DFT results

Formula & Symmetry & System & Functional & Remark & Result & experimental value \\
\hline
RbCrTeO6 & P312 & at p = 5 GPa & HSE06 & - & volume 14.4 Å3/atom & - \\
C4H10N2O4 & P212121 & -1.5% biaxial strain in the (001) plane & MACE-MPA-0+D3(BJ) (machine-learned potential) & - & volume 8.1 Å3/atom & unstrained C4H10N2O4 (P212121): volume = 8.11 Å³/atom (diffraction) \\
C7H6Cl4N2O2 & Cc & at p = 2 GPa & LDA & - & calculated bandgap 2.57 eV & - \\
V3Mn2ReCo3Pt3 & P-1 & (100) biaxial strain, ε = -0.75% & PBEsol & doubtful & DOS near E_F (about ±0.4 eV) 0.819 states/eV per atom; spin polarization near E_F -1.42 %; largest on-site spin moment 2.107 Bohr magnetons; strain-induced change in total energy 2.309 meV/atom; mean biaxial stress (tension positive) -4.088 GPa & - \\